Computed values

- MgLa2 [I4/mmm]: DFT-PBEsol V/N 31 Å³ per atom
- Co7Si [Fm-3m]: BEEF-vdW V/N 11 Å³ per atom
- tristrontium aluminate [R-3c]: DFT-PBEsol calculated minimum direct band gap 2.616 eV [lab value: Sr3Al2O6 (Pa-3): band gap = 6.3 eV]
- La4In3 [R-3]: hybrid DFT (HSE06) V/N 32 Å³ per atom
- HfV3CN2 [Imm2]: mBEEF calculated band gap 0.0 eV
- BaSrIn2Al2Te8 [P422]: WC (remark: doubtful: it includes the strain energy of another functional's geometry) formation energy from the elements -0.8 eV per atom
- AuGaSTe [Cc]: hybrid DFT (HSE06) average nearest-neighbor distance at the 4-coordinate Au site 2.932 Å
- C2H8ClN5O [P-1], -3% uniaxial strain along [001]: HSE06+D3(BJ) calculated minimum direct band gap 6.012 eV, hole effective mass (harmonic mean over directions) 4.401 m₀
- indium niobate [Cc]: hybrid DFT (HSE06) relative energy E_rel (reference: P2/c ordering) 63.84 meV per atom
- B5PBi2Sb2 [Imm2]: PET-OMAD-S (machine-learned potential) bulk modulus 98 GPa
- SrAl2P2 [P6_3/mmc]: PET-OMAD-S+D3(BJ) (machine-learned potential) (remark: without LO-TO splitting) highest Γ-point phonon frequency 427 cm-1
- GaSb5 [C2/c], 6 GPa: rev-vdW-DF2 V/N 25 Å³ per atom
- B1 gallium antimonide: DFT (r2SCAN) density of states N(E) averaged over approximately E_F ± 0.2 eV 0.533 states/eV per atom, avg. Fermi velocity v_F 11.62 10⁵ m/s
- L12 TiCo3 [Pm-3m], +2.4% uniaxial strain along [111]: SOGGA11 density of states N(E) averaged over approximately E_F ± 0.2 eV 1.310 states/eV per atom, avg. Fermi velocity v_F 2.108 10⁵ m/s, spin polarization near the Fermi level -71.40 %, largest atomic spin magnetic moment 1.082 μ_B, strain energy per atom 5.143 meV per atom, uniaxial stress (+ tensile, − compressive) 6.040 GPa
- YAuGa [C2/m]: DFT-PBEsol bulk modulus 103 GPa
- CaMgGa2Al [I-4m2]: hybrid DFT (HSE06) density of states N(E) averaged over approximately E_F ± 0.2 eV 0.186 states/eV per atom
- ilmenite-type calcium stannate, ε_biax = -3% in the (0001) plane: CHGNet 0.3.0 (machine-learned potential) V/N 13 Å³ per atom [lab value: unstrained CaSnO3 (R-3): volume = 13.29 Å³/atom (diffraction)]
- InGaSeTe [P-6m2]: r²SCAN+D3(BJ) electron band mass 0.09 m₀
- Hf3Fe [P4/mmm]: DFT-PBEsol magnetic moment 0.0 μ_B/atom
- C15 Laves phase TaV2: DFT-PBEsol formation energy from the elements -0.1 eV per atom
- Sc4Sb2SiP [P-3m1]: MACE-MPA-0 (machine-learned potential) lowest zone-centre optic mode frequency (negative when imaginary) 72.99 cm-1
- VZrCN [R3m], -0.5% axial strain in the [0001] direction: TPSS density of states N(E) averaged over approximately E_F ± 0.2 eV 0.457 states/eV per atom, avg. Fermi velocity v_F 3.972 10⁵ m/s, strain energy per atom 0.348 meV per atom, uniaxial stress (+ tensile, − compressive) -1.980 GPa
- Pb5Se5O [C2/m]: GFN1-xTB (tight binding) Voigt–Reuss–Hill shear modulus 24.96 GPa, Hill-averaged Young's modulus 67.04 GPa, Hill-averaged Poisson ratio 0.343, longitudinal sound velocity v_l (polycrystalline) 3.436 km/s, polycrystalline transverse sound velocity 1.680 km/s, elastic Debye temperature θ_D 192.9 K
- BeCu2PbTe4 [I-4]: DFT (r2SCAN) density 6.358 g cm⁻³, average distance from each atom to its closest neighbor 2.556 Å, lattice parameter a 6.061 Å, cell parameter along the c axis 12.14 Å, average nearest-neighbor distance at the 4-coordinate Pb site 2.914 Å
- Hf3ZrBi2As2 [P3m1]: hybrid DFT (HSE06) density of states N(E) averaged over approximately E_F ± 0.2 eV 0.197 states/eV per atom
- Zr2Ta2NbNi [C2/m]: PET-OMat-S (machine-learned potential) formation energy from the elements -0.1 eV per atom
- Sc2ZrTaN4 [P2/m], +2.25% axial strain in the [001] direction: DFT (r2SCAN) first-shell N bond distance (max.) 2.306 Å, mean strain normal to the load axis -0.521 %
- WC-type molybdenum phosphide: DFT-PBEsol V/N 14 Å³ per atom [lab value: volume = 14.35 Å³/atom (diffraction)]
- Ge5Te6 [R-3m], +2% biaxial strain in the (0001) plane: optB88-vdW density of states N(E) averaged over approximately E_F ± 0.4 eV 0.519 states/eV per atom
- SrTaNO2 [Ima2], ε_biax = -4.5% in the (001) plane: hybrid DFT (HSE06) V/N 13 Å³ per atom
- CB4Cl6O [R3m], 1 GPa: r²SCAN+D3(BJ) calculated minimum direct band gap 4.491 eV
- WNb2S4Se2 [P3m1]: rev-vdW-DF2 formation energy from the elements -1.0 eV per atom